Calculated properties

| Formula | Space group | Case | Method | Remark | top zone-centre optical mode [1/cm] | observed |
|---|---|---|---|---|---|---|
| ordered Sn$_{0.25}$Ge$_{0.75}$ | P3m1 | - | DFT (LDA) | without LO-TO splitting | 274 | - |
| SnGe$_2$O$_6$ | C222 | - | rigid-ion Morse (force field) | without LO-TO splitting | 1037 | - |
| chalcopyrite CuAlTe$_2$ | - | uniaxial strain ε = -1.2% along [110] | DFT-PBE | without LO-TO splitting | 310 | - |
| CsHf$_2$P$_2$ | I4/mmm | - | PET-OMat-S (machine-learned potential) | without LO-TO splitting | 317 | - |
| MgGeN$_2$ | R3m | (0001) biaxial strain, ε = -1.6% | DFT-r2SCAN | without LO-TO splitting | 853 | - |
| gamma-CuCl | - | uniaxial strain ε = -1% along [001] | GFN1-xTB (tight binding) | without LO-TO splitting | 219 | unstrained CuCl (F-43m): highest zone-centre phonon = 166 cm⁻¹ (4.2 K, inelastic neutron scattering) |
| NbZr$_3$C$_2$Ge$_2$ | Cmm2 | - | SevenNet-0 (machine-learned potential) | without LO-TO splitting | 663 | - |
| ordered Cd$_{0.5}$Hg$_{0.5}$Te | R3m | - | Stillinger-Weber (force field) | without LO-TO splitting | 198 | - |
| Pb5STe4 | I4/mmm | - | PET-OMAD-S (machine-learned potential) | without LO-TO splitting | 184 | - |
| FeCoNi | P3m1 | - | MEAM (force field) | without LO-TO splitting | 279 | - |
| Cd2AsI | P3m1 | +4.5% shear strain between [0001] and [1-100] | PBE+D3(BJ) | without LO-TO splitting | 207 | - |
| calcite-type AlBO$_3$ | - | +3% (0001) biaxial strain, out-of-plane dimension fixed | DFT-PBEsol | without LO-TO splitting | 1177 | - |
| Al$_2$B$_2$N$_3$Sb | Amm2 | - | MACE-MPA-0 (machine-learned potential) | doubtful: it relaxed to a cell whose proportions differ from the given one's by over 8%; without LO-TO splitting | 1105 | - |
| Pb$_2$Hg$_3$Zn$_3$S$_8$ | P3m1 | - | PET-OMAD-S (machine-learned potential) | without LO-TO splitting | 321 | - |
| InGaPAs | P3m1 | +2.4% (0001) biaxial strain, out-of-plane dimension fixed | PET-OMAD-S (machine-learned potential) | without LO-TO splitting | 299 | - |
| In2GaPAs2 | P3m1 | +2% uniaxial strain along [0001] | DFT-PBEsol | without LO-TO splitting | 307 | - |